| Crystal | Space group | Case | experiment | Theory | Remark | Result |
|---|---|---|---|---|---|---|
| MgMn3AuSn | R3m | - | - | PBEsol+DMFT | not the ground state | max. long-lived d moment (PM state) 2.125 μ_B; largest instantaneous d-shell magnetic moment 2.757 μ_B |
| BeCdMg₄Te₆ | Cm, #8 | - | - | optPBE-vdW | - | V/N 33 Å^3/atom |
| SSeTe₂Zr₂ | Pm, #6 | - | - | optB88-vdW | - | electronic density of states near the Fermi level (within about 0.2 eV) 0.194 states/eV per atom |
| Au₃In₄ | R3̄m, #166 | - | - | rev-vdW-DF2 | - | electronic density of states near the Fermi level (within about 0.2 eV) 0.367 states/eV per atom |
| Cd₂CsP₂Rb | P4mm, #99 | -1.6% isotropic strain within the (001) plane | - | DFT-HSE06 | without LO-TO splitting | maximum zone-center phonon frequency (no LO-TO splitting) 256 cm-1 |
| Fe₂PdPt | P4/mmm, #123 | +2.4% (001) biaxial strain, out-of-plane dimension fixed | - | DFT (LDA) | - | electronic density of states near the Fermi level (within about 0.2 eV) 0.735 states/eV per atom; mean Fermi speed 4.094 10⁵ m/s; electron spin polarization in an energy window around EF -41.65 %; largest on-site spin moment 2.788 μ_B; E(ε) − E(0) 22.00 meV/atom; direction-averaged in-plane stress σip (positive for tension) 10.86 GPa |
| ScSe₂Y | R3̄m, #166 | - | - | DFT-HSE06 | - | electronic density of states near the Fermi level (within about 0.2 eV) 0.462 states/eV per atom; mean Fermi speed 7.279 10⁵ m/s |
| Ga₂Li₂Se₃Te | C2, #5 | - | - | LAK | - | calculated direct band gap 2.797 eV |
| MnNiAl2 | Cmmm | - | Ni0.5Mn0.5Al (alloy, Pm-3m): saturation moment per atom = 0.385 μB (4 K, vibrating sample magnetometry) | DFT-PBEsol | - | net spin moment 0.5 μ_B/atom |
| BiCaIO₂ | I4mm, #107 | constrained to the PbBiO₂I lattice | - | mBJ | - | threshold energy for strong absorption (10 per micrometer) 3.591 eV; reflectance at 589 nm 14.46 %; 589 nm refractive index 2.227; k at 589 nm 0.000; 193 nm refractive index 2.362; k at 193 nm 1.395 |
| TiNiGe | Pnma | - | - | PET-OMat-S+D3(BJ) (machine-learned potential) | without LO-TO splitting | maximum zone-center phonon frequency (no LO-TO splitting) 325 cm-1 |
| C2F6S | P21/m | at 3 GPa | - | DFT (LDA) | - | V/N 11 Å^3/atom |
| CaGa2Al2 | P4/nmm | - | - | PET-OMat-S (machine-learned potential) | without LO-TO splitting | maximum zone-center phonon frequency (no LO-TO splitting) 337 cm-1 |
| Sc2CoAg | P4/mmm | - | - | DFT-PBEsol | - | V/N 17 Å^3/atom |
| HgMn3Se3Te | P3m1 | - | - | AM05 | not the ground state; doubtful: it includes the strain energy of another functional's geometry | ΔEf -0.1 eV/atom |
| zinc-blende BN | - | - | volume = 5.91 Å³/atom (diffraction) | BLYP+D3(BJ) | - | V/N 6 Å^3/atom |